At the PBE0 level, ordered Ga0.5Al0.5As (P3m1) shows a calculated lowest direct band-gap energy E_dir of 2.198 eV.
As measured, unstrained ScCuS2 (P3m1) has a volume of 18.40 Å³/atom (diffraction). According to PET-OMat-S+D3(BJ) (machine-learned potential), ScCuS2 (P3m1) (+0.8% uniaxial strain along [0001]) has a V/N of 17.6 Å3/atom.
According to PBE0@PBE, ordered Mg0.75Hg0.25Se (P-43m) has a calculated electronic band gap of 3.03 eV.
At the r2SCAN+D3(BJ) level, 2H-SnS2 (P-3m1) shows a directional harmonic mean hole mass ⟨1/mh*⟩⁻¹ of 0.837 mₑ.